Ba3Zn3N4 (P-1); r²SCAN; largest atom-resolved magnetic moment: 0.21 μ_B; net magnetization: 0.00 T; magnitude of the spin polarization at the Fermi level: 0.00 %; energy gain of the FM state over the most stable alternative spin configuration: -24 meV per magnetic atom
CaCr₂O₄ (calcium chromite) (Pmma); r²SCAN; elastic shear modulus: 66 GPa; Young's modulus (Y): 171 GPa
LiTlBr4 (P21/c), (102) surface; r2SCAN+rVV10; specific surface energy: 0.22 J m-2
Mg5SiSb2 (I-4m2); diffusion Monte Carlo on cohesion (with LDA's fixed nodes); diffusion Monte Carlo cohesive energy: 2.58 eV/atom
LiVTe₂ (C2/m); r²SCAN; magnetization M: 0.51 Bohr magnetons per atom
Ni₂Sb₂Te₅ (P3); r²SCAN; cell volume per atom: 28.1 Å3/atom
FeTe₂ (iron ditelluride) (Pa3̄); r2SCAN+rVV10; cell volume per atom: 23.6 Å3/atom; vs experiment: FeTe2 (Pnnm): volume 21.44 Å³/atom (diffraction)
Nb₂RuRh₄Pt (I4/mmm); r²SCAN; calculated electronic band gap: 0.00 eV